1. Cu3Au-type Pd3Sn: HISS average volume per atom 15.9 Å^3/atom; vs experimental value: volume = 15.71 Å³/atom (diffraction)
2. tetragonal ScZr2Al (I4/mmm): PBEsol lowest optical phonon frequency at Γ (imaginary shown as negative) 94.21 cm^-1, e-ph resistivity at 300 K (I ∥ ab) 31.06 uOhm cm, c-axis electron-phonon resistivity at 300 K 50.88 uOhm cm, e-ph coupling constant 0.752, average distance an electron travels between collisions at 300 K 3.677 nm
3. orthorhombic ordered Hf1.5Zr0.5N (Amm2): HISS density of states N(E) averaged over approximately E_F ± 0.2 eV 0.337 states/eV per atom
4. tetragonal Li2LaAlO4 (I-42m): HSEsol calculated band gap 6.49 eV
5. triclinic Ga2Sb2TeS3Se2 (P1): HSE06 (remark: without LO-TO splitting) maximum zone-center phonon frequency (no LO-TO splitting) 356 cm^-1
6. trigonal YScCu2Ga2 (P-3m1), pressure: 6 GPa: PBEsol lowest optical phonon frequency at Γ (imaginary shown as negative) 90.89 cm^-1
7. orthorhombic Hf6CdAg5 (Cmm2): r²SCAN E_f -0.10 eV/atom
8. monoclinic NaH2N (P21/m): evGW0@r2SCAN calculated band gap 5.05 eV
9. tetragonal Ti3TaIn2 (P4/mmm): r²SCAN density of states N(E) averaged over approximately E_F ± 0.2 eV 0.627 states/eV per atom
10. ScAlF6 (R-3): PET-MAD-S 1.6 (machine-learned potential) bulk modulus 25 GPa
11. TiRuCoP2 (I-4m2), on the lattice of ScRuCoP2: PBEsol c-axis resistivity scaling figure of merit (ρ_0λ) 8.872 10⁻¹⁶ Ω m²
12. tetragonal Ca3MgCu2 (P4/mmm), biaxial ε_∥ = +0.5%, (100) plane: HSE06 (remark: without LO-TO splitting) maximum zone-center phonon frequency (no LO-TO splitting) 193 cm^-1
13. hexagonal Ti4ZnInO2 (P-6m2), biaxial ε_∥ = -1.2%, (10-10) plane: PBEsol density of states N(E) averaged over approximately E_F ± 0.2 eV 0.645 states/eV per atom, E(ε) − E(0) 3.102 meV atom⁻¹, average in-plane stress (tensile positive) -3.186 GPa
14. rhombohedral ordered LuTe0.5S0.5 (R-3m): optB88-vdW density of states N(E) averaged over approximately E_F ± 0.2 eV 0.361 states/eV per atom, mean magnitude of the group velocity on the Fermi surface 3.671 10⁵ m/s
15. cubic Dy2CuAu (Fm-3m): PET-OMat-S (machine-learned potential) (remark: without LO-TO splitting) maximum zone-center phonon frequency (no LO-TO splitting) 113 cm^-1
16. tetragonal Ag2CuRu (P4mm): PBEsol transverse elastic wave velocity in the polycrystal 2.134 km s⁻¹, Debye temperature from elastic constants 293.8 K